DFT results

At the HSE06 level, RhAuRb2Cl6 in Fm-3m, no. 225 shows a computed E_gap of 1.02 eV.
At the HSE06 level, Y2NaKTe4 in R-3m, no. 166 shows a computed E_gap of 1.91 eV.
At the DD-r2SCANH with spin-orbit coupling level, HfCuCsSe3 in Cmcm, no. 63 shows a computed E_gap of 1.34 eV. Experimentally, HfCuCsSe3 (Cmcm) has a band gap of 1.2 eV (powder, diffuse reflectance).
According to HSE06 with spin-orbit coupling, Cu2ZnGeTe4 in I-4 has a computed E_gap of 0.48 eV.
At the HSE06 level, ZnMg3S4 in P-43m, no. 215 shows a computed E_gap of 4.08 eV.
At the r²SCAN level, CIPS (CuInP2S6) in Cc shows a computed E_gap of 1.88 eV.
At the r²SCAN level, HfCr2MgN4 in P2/m, no. 10 shows a computed E_gap of 1.31 eV.
According to GW (G0W0 from HSE06), NH4SnN2I3 in R3m, no. 160 (start: HSE06) has a computed E_gap of 3.62 eV.
According to r²SCAN, PtFe8 in R-3, no. 148 has a computed E_gap of 0.00 eV.
According to r2SCANh, KNa(NO3)2 in R3m has a computed E_gap of 4.46 eV.
At the r2SCAN+U level, WMnNaCl6 in P312, no. 149 shows a computed E_gap of 3.92 eV.
According to HSE06, Ag2KSI in Fmm2, no. 42 has a computed E_gap of 1.67 eV.
According to r²SCAN, Mo3W2TaP2 in I222, no. 23 has a computed E_gap of 0.00 eV.
At the HSE06 level, TaLi3S4 in P-43m, no. 215 shows a computed E_gap of 4.17 eV.
According to r2SCAN+U, FeMn3O4 in P222, no. 16 has a computed E_gap of 0.22 eV.
According to HSE06, Ca2Pt3O8 in R-3m has a computed E_gap of 2.92 eV.
At the PBE level, Er2SrBaSe3S2 in Cmc2_1, no. 36 (remark: 4f levels left out) shows a computed E_gap of 1.49 eV.
At the an optimally tuned hybrid with spin-orbit coupling level, CaMg3Zn2P4 in P-3m1 shows a computed E_gap of 2.02 eV.
At the r2SCAN+rVV10 level, SnInKS4 in P2/m, no. 10 shows a computed E_gap of 1.42 eV. When SnInKS4 (hexagonal) is measured, the band gap is 2.3 eV.
According to r2SCAN+rVV10, Th7Te12 in P-6 has a computed E_gap of 0.00 eV.
According to HSE06, trithallium phosphate (Tl3PO4) in Fm-3m, no. 225 has a computed E_gap of 0.67 eV.
At the HSE06 level, Hg3BiSe4Br in P6_3mc, no. 186 shows a computed E_gap of 1.87 eV.
At the HSE06 level, ThI2Br2 in I-4, no. 82 shows a computed E_gap of 3.36 eV.
At the r²SCAN level, Te4O11F2 in C2/c, no. 15 shows a computed E_gap of 2.14 eV.
At the r²SCAN level, scandium monosulphide (ScS) in P6_3/mmc, no. 194 shows a computed E_gap of 0.00 eV. Experimentally, ScS (Fm-3m) has a band gap of 0 eV (a metal, no gap).
At the HSE06 level, Sr2CaWO6 in I4/m shows a computed E_gap of 4.57 eV. In the lab, Sr2CaWO6 (P21/c) shows a band gap of 3.6 eV (powder, diffuse reflectance).
At the HSE06 level, Th2N2Te in I4/mmm, no. 139 shows a computed E_gap of 2.37 eV.
According to HSEsol, Th3BiSe4Cl in Pm, no. 6 has a computed E_gap of 0.26 eV.
According to r2SCAN+rVV10, TiCrO3 in R3c, no. 161 has a computed E_gap of 0.00 eV.
According to HSE06, BiTeI in P3m1 has a computed E_gap of 1.62 eV. When it is measured, the optical gap is 0.46 eV (light polarised E parallel to c, possibly direct transition).
At the HSE06 level, CrO in R-3m shows a computed E_gap of 0.16 eV.
According to PBE, CrB-type GaSc has a computed E_gap of 0.00 eV.